Benchmark for C6H14Cl2FeNO5 (P-1)

Volume
- experiment: 10.78 Å³/atom (100 K, diffraction)
- calculated, r2SCAN+rVV10: 10.18 Å³/atom